DFT results

r2SCAN run on Mn2 O8 Sn3 in C2/m finished: net magnetic moment μ = 0.77 μB/atom
PBEsol run on Ba1 Te4 U1 in C2/m, (100) facet, 12.3-Å-thick slab (remark: doubtful: the k-mesh, or the interpolation on it, may be too coarse) finished: net magnetic moment μ = 0.37 μB/atom
optPBE-vdW run on NaCl-type PuSb finished: net magnetic moment μ = 2.51 μB/atom [experiment: net moment = 0.335 μB/atom (by magnetisation measurements)]
HSE06 run on CrIn2Se4 in Imma finished: net magnetic moment μ = 0.52 μB/atom
LDA run on Al1 Cr1 N2 Ti4 in P-6m2, (11-20) facet, 5.9-Å-thick slab (remark: doubtful) finished: net magnetic moment μ = 0.10 μB/atom
PBEsol run on Ge1 Mn1 Sr1 in P4/nmm, (100) facet, 9.9-Å-thick slab finished: net magnetic moment μ = 0.78 μB/atom
LDA run on Ir2 V1 in I41/amd, (101) facet, 3.7-Å-thick slab finished: net magnetic moment μ = 0.00 μB/atom
HSE06 run on CaNiO3 in I4/mcm finished: net magnetic moment μ = 0.00 μB/atom
HSE06 run on Cs2RhF4Cl2 in I4/mmm, (100) surface, 3.5 Å film finished: net magnetic moment μ = 0.11 μB/atom
HSE06+D3(BJ) run on Hf3 Se6 Te2 V1 in Pm finished: net magnetic moment μ = 0.14 μB/atom
HSE06 run on TiNbO4 in Pmma, (100) surface, 7.8 Å film finished: net magnetic moment μ = 0.17 μB/atom
r²SCAN+rVV10 run on Fe1 Pd4 in I4/m finished: net magnetic moment μ = 0.91 μB/atom
PBEsol run on In2 Mn1 S6 Ti2 in C2/m finished: net magnetic moment μ = 0.34 μB/atom
PBEsol run on Pt4Co in I4/m finished: net magnetic moment μ = 0.57 μB/atom
PBEsol run on GdPtSi, (110) film, about 7 Å thick, with Au for the outermost Pt finished: net magnetic moment μ = 2.38 μB/atom
r2SCAN run on Cu1 Ni5 in P4/mmm, (101) facet, 4.8-Å-thick slab finished: net magnetic moment μ = 0.67 μB/atom
HSEsol run on O3 Sr1 V1 in P21/m, (010) facet, 5.9-Å-thick slab finished: net magnetic moment μ = 0.20 μB/atom
PBEsol run on Cr1 Eu1 O4 in I41/amd, (100) facet, 3.6-Å-thick slab finished: net magnetic moment μ = 1.17 μB/atom
r2SCAN run on WCo3Al2 in P4/mmm, (110) surface, 3.9 Å film finished: net magnetic moment μ = 0.40 μB/atom
HSE06 run on Co2Ni2Cu, (10-10) film, about 8 Å thick (on the ordered crystal's own axes), with Pd for the outermost Ni finished: net magnetic moment μ = 1.06 μB/atom
HSEsol run on Dy1 Tl1 in Pm-3m finished: net magnetic moment μ = 2.48 μB/atom
HSE06 run on HfV2O6 in C2/m, (110) surface, 9.7 Å film finished: net magnetic moment μ = 0.22 μB/atom
r2SCAN run on Sc3RhCo2 in P4/mmm finished: net magnetic moment μ = 0.09 μB/atom
HSE06 run on Co2Ni8Zn in C2/m, (100) surface, 12.2 Å film finished: net magnetic moment μ = 0.95 μB/atom